{"compound": "Hg₃Zn₂Se₅", "space_group": "R3m, No. 160", "method": "optPBE-vdW", "formation enthalpy [eV/atom]": -0.3}
{"compound": "Cu₆BSn₂", "space_group": "Fm3̄m, No. 225", "method": "GGA-PBEsol", "lowest Γ-point phonon frequency excluding acoustic modes (imaginary reported as negative) [1/cm]": 59.62}
{"compound": "NiAg2In", "space_group": "I4/mmm", "system": "on the lattice of AuAg2In", "method": "HSE", "DOS within ~0.2 eV of E_F [states/eV per atom]": 0.309, "electron spin polarization in an energy window around E_F [%]": -10.78, "maximum site-projected spin moment [μ_B]": 0.984}
{"compound": "Y₂Ni₂Ga", "space_group": "Immm, No. 71", "system": "-1.5% isotropic strain within the (001) plane", "method": "PET-OMat-S (machine-learned potential)", "strain energy [meV/atom]": 3.432, "avg. in-plane stress (+ = tension) [GPa]": -1.995}
{"compound": "Al₄S₄IClBr₂", "space_group": "P1, No. 1", "method": "r2SCAN+D3(BJ)", "highest zone-center phonon frequency of the computed cell [1/cm]": 555.5, "ΔE_mix vs. Cm Al₂S₂ClBr and Cm Al₂S₂IBr [meV/atom]": -1.217}
{"compound": "BaMgAu₂Zn₂", "space_group": "P3̄m1, No. 164", "system": "cell parameters taken from BaMgAu₂Al₂", "method": "HSE", "calculated energy band gap [eV]": 0.0}
{"compound": "CdSnSeO₆", "space_group": "P312, No. 149", "method": "GGA-PBEsol", "remark": "doubtful", "hole eff. mass (directional harmonic avg.) [mₑ]": 1.405}
{"compound": "TiPt₂Cu", "space_group": "I4/mmm, No. 139", "method": "r²SCAN", "formation enthalpy [eV/atom]": -0.8}
{"compound": "Ti₃Ru", "space_group": "Immm, No. 71", "method": "HSE", "lowest Γ-point phonon frequency excluding acoustic modes (imaginary reported as negative) [1/cm]": 179.1}
{"compound": "LaYPd2", "space_group": "Amm2", "method": "HSE", "calculated energy band gap [eV]": 0.0}
{"compound": "CdBe₃S₂Te₂", "space_group": "Pm, No. 6", "method": "GGA-PBEsol", "low-frequency dielectric constant": 9}
{"compound": "NbO₂At", "space_group": "Cmcm, No. 63", "method": "GGA-PBEsol", "remark": "doubtful: it includes the strain energy of another functional's geometry", "formation enthalpy [eV/atom]": -2.0}
{"compound": "Na₂TiTeO₆", "space_group": "R3, No. 146", "method": "HSE", "mean atomic volume [Å³ per atom]": 12}
{"compound": "K₃TaSe₃S", "space_group": "Cm, No. 8", "method": "GGA-PBEsol", "remark": "doubtful", "CBM effective mass [mₑ]": 2.27}
{"compound": "Mg₂Co₃Ga", "space_group": "R3̄m, No. 166", "system": "-1% isotropic strain within the (0001) plane", "method": "r²SCAN", "a [Å]": 4.848, "c-axis length [Å]": 12.11, "density ρ [g/cm3]": 5.965, "average nearest-neighbor distance ⟨d_NN⟩ [Å]": 2.563, "shortest Ga nearest-neighbour distance [Å]": 2.456, "longest Ga–neighbour distance in the first coordination sphere [Å]": 2.456}
{"compound": "SnRuGe", "space_group": "F4̄3m, No. 216", "method": "GGA-PBEsol", "lowest Γ-point phonon frequency excluding acoustic modes (imaginary reported as negative) [1/cm]": 130.8}
{"compound": "CaAlSnH", "space_group": "P3m1, No. 156", "method": "GGA-PBEsol", "remark": "without LO-TO splitting", "highest-frequency Γ mode without LO–TO splitting [1/cm]": 1305}
{"compound": "Ag₂Sc₂SSe₃", "space_group": "C2, No. 5", "method": "PET-OMat-S (machine-learned potential)", "bulk elastic modulus [GPa]": 49}
{"compound": "Cs4KCuO2Se", "space_group": "P4/mmm", "method": "r2SCAN+D4", "formation enthalpy [eV/atom]": -1.2}
{"compound": "GaSc₃AlN₅", "space_group": "P1, No. 1", "method": "GGA-PBEsol", "relative permittivity ε_r (electronic contribution, averaged over directions)": 6.364, "mean long-wavelength refractive index": 2.523}
{"compound": "RbAg₂H₂F", "space_group": "I4/mmm, No. 139", "method": "r²SCAN", "mean atomic volume [Å³ per atom]": 17}
{"compound": "CsRbTeF₆", "space_group": "P3, No. 143", "system": "(0001)-plane biaxial strain: +1%, cell clamped out of plane", "method": "GGA-PBEsol", "calculated direct gap E_g,dir [eV]": 4.576}
{"compound": "NbAlCo₄", "space_group": "F4̄3m, No. 216", "method": "HSE", "remark": "doubtful", "formation enthalpy [eV/atom]": -0.2}
{"compound": "CuSeO₃ (copper selenite)", "space_group": "P2₁/m, No. 11", "method": "r²SCAN", "remark": "doubtful", "lowest Γ-point phonon frequency excluding acoustic modes (imaginary reported as negative) [1/cm]": -530.4}
{"compound": "Sr₂YFeO₆", "space_group": "Fm3̄m, No. 225", "method": "MACE-MPA-0 (machine-learned potential)", "remark": "not the ground state", "lowest Γ-point phonon frequency excluding acoustic modes (imaginary reported as negative) [1/cm]": -138.9}
{"compound": "Hf₂SiO", "space_group": "P6₃/mmc, No. 194", "method": "SG4", "lowest Γ-point phonon frequency excluding acoustic modes (imaginary reported as negative) [1/cm]": 61.56}
{"compound": "Zn₅Se₄Te", "space_group": "I4̄m2, No. 119", "method": "r²SCAN", "mean atomic volume [Å³ per atom]": 24}
{"compound": "Rb2SrMgSb2", "space_group": "P-4m2", "system": "on the lattice of Rb2CaMgSb2", "method": "r2SCANh", "calculated direct gap E_g,dir [eV]": 2.085}
{"compound": "Hg2Cu3", "space_group": "C2/m", "method": "r²SCAN", "lowest Γ-point phonon frequency excluding acoustic modes (imaginary reported as negative) [1/cm]": 43.99}
{"compound": "Tl2H2I3Br", "space_group": "Fmm2", "system": "-0.5% biaxial strain in the (001) plane", "method": "HSE", "longest H–neighbour distance in the first coordination sphere [Å]": 1.900}
{"compound": "SrAl₂Te₂Se₂", "space_group": "Pnc2, No. 30", "method": "MACE-MPA-0+D3(BJ) (machine-learned potential)", "bulk elastic modulus [GPa]": 30}
{"compound": "MnGa₂Se₄ (manganese gallium selenide)", "space_group": "I4̄2m, No. 121", "method": "PBEsol0", "mean atomic volume [Å³ per atom]": 24, "lab value": "MnGa2Se4 (I-4): volume = 24.76 Å³/atom (diffraction)"}